Computed values

4H-Ag, initial space group P63/mmc by DFT-PBE (remark: doubtful) → mean Fermi velocity 13.44 10⁵ m/s, energy relative to the fcc structure -1.77 meV/atom
AgBi2 [R-3m] by revPBE (remark: doubtful) → mean Fermi velocity 10.66 10⁵ m/s
AgIn [P3m1], ε = +1.6% along [0001], all other strain components zero by DFT-PBEsol → mean Fermi velocity 9.279 10⁵ m/s, energy relative to the unstrained cell 1.640 meV/atom, uniaxial stress, positive in tension 1.545 GPa
ZrN [P6₃/mmc], initial space group P3̄m1 by DFT-PBE (remark: doubtful) → mean Fermi velocity 4.671 10⁵ m/s
HgInO2 [P4mm] by PBE+D3 (remark: doubtful) → mean Fermi velocity 4.499 10⁵ m/s
Sn [Cmmm] by DFT-r2SCAN → mean Fermi velocity 13.49 10⁵ m/s
TaZrSi₂ [R3̄m], (0001) in-plane biaxial strain of +2% by WC (remark: doubtful) → mean Fermi velocity 5.399 10⁵ m/s
TiS [P6̄m2], -2% axial strain in the [0001] direction by DFT-PBE → mean Fermi velocity 2.228 10⁵ m/s, energy relative to the unstrained cell 5.814 meV/atom, uniaxial stress, positive in tension -5.700 GPa
LaIn₃ [Pm3̄m] by DFT-PBE (remark: doubtful) → mean Fermi velocity 5.991 10⁵ m/s
D022 VAl3 [I4/mmm] by DFT (LDA) → mean Fermi velocity 2.111 10⁵ m/s
Te [Pm-3m], -1.2% biaxial strain in the (001) plane by DFT (LDA) → mean Fermi velocity 15.64 10⁵ m/s
hexagonal close-packed Pd, (101̄0) in-plane biaxial strain of -2% by DFT-PBEsol (remark: doubtful) → mean Fermi velocity 2.491 10⁵ m/s
MnS [P6₃/mmc], P = 10 GPa by DFT-PBEsol → mean Fermi velocity 2.607 10⁵ m/s, largest spin moment on one atom 2.578 μB [experiment: MnS (α, Fm-3m) at ambient pressure: ordered moment = 5 μB (for Mn, 4.2 K)]
In [Pm3̄m] by DFT-PBE (remark: doubtful) → mean Fermi velocity 12.97 10⁵ m/s
InGaNAs [R3m] by DFT-PBEsol (remark: doubtful) → mean Fermi velocity 3.497 10⁵ m/s
CsCl-type NiAl by DFT (LDA) (remark: doubtful) → mean Fermi velocity 7.271 10⁵ m/s
ordered Zr₀.₅Ti₀.₅N [P6̄m2] by DFT (LDA) (remark: doubtful) → mean Fermi velocity 4.126 10⁵ m/s
S [Pm-3m] by DFT-PBEsol (remark: doubtful) → mean Fermi velocity 15.22 10⁵ m/s
alpha-Mg, (112̄0) in-plane biaxial strain of -3.6% by DFT (LDA) (remark: doubtful) → mean Fermi velocity 9.771 10⁵ m/s
hexagonal close-packed Ir by DFT-r2SCAN (remark: doubtful) → mean Fermi velocity 5.413 10⁵ m/s
RuCoAl₂ [Fm3̄m] by DFT-PBEsol → mean Fermi velocity 4.640 10⁵ m/s, shear modulus (Hill average) 118.6 GPa, Young's modulus (Hill average) 298.4 GPa, elastic constant C11 340.9 GPa, elastic constant C12 138.3 GPa, elastic constant C44 131.7 GPa
NiGeSe₂ [P4mm] by rVV10 → mean Fermi velocity 4.446 10⁵ m/s
InGaNSb [P3m1] by DFT-PBE (remark: doubtful) → mean Fermi velocity 4.005 10⁵ m/s
Li₂PtZn [P4/mmm] by RPBE (remark: doubtful) → mean Fermi velocity 5.113 10⁵ m/s
cubic ReO₃, (110) in-plane biaxial strain of +1% by PW91 → mean Fermi velocity 8.457 10⁵ m/s
fcc Au by DFT-PBE → mean Fermi velocity 13.31 10⁵ m/s, shear modulus (Hill average) 19.81 GPa, Young's modulus (Hill average) 56.73 GPa, elastic constant C11 154.1 GPa, elastic constant C12 131.0 GPa, elastic constant C44 28.45 GPa [experiment: shear modulus = 27 GPa (fcc), Young's modulus = 78.5 GPa (fcc, hard-drawn metal), C11 = 191 GPa (fcc), C12 = 163 GPa (single crystal, 300 K), C44 = 42 GPa (cubic, single crystal, 296.5 K)]
L12 Pd₃Au [Pm3̄m], (110) in-plane biaxial strain of -1% by DFT-r2SCAN (remark: doubtful) → mean Fermi velocity 2.693 10⁵ m/s
AuCu3-type YIn3 [Pm-3m] by PW91 (remark: doubtful) → mean Fermi velocity 6.700 10⁵ m/s
ZrMoN2 [P-3m1], +2% biaxial strain in the (11-20) plane by DFT-PBE (remark: doubtful) → mean Fermi velocity 3.227 10⁵ m/s
ordered In₀.₅Ga₀.₅Se [P4/mmm] by PBEsol+D3(BJ) (remark: doubtful) → mean Fermi velocity 8.453 10⁵ m/s
FeNi [R3̄m] by DFT-PBEsol → mean Fermi velocity 3.675 10⁵ m/s, spin polarisation near the Fermi level -51.87 %, largest spin moment on one atom 2.483 μB [experiment: Fe0.5Ni0.5 (alloy, Fm-3m): ordered moment = 2.6 μB (for Fe, neutron diffraction and magnetometry)]
CoAgZn₂ [P4/mmm], (001) in-plane biaxial strain of -1% by PW91 → mean Fermi velocity 4.432 10⁵ m/s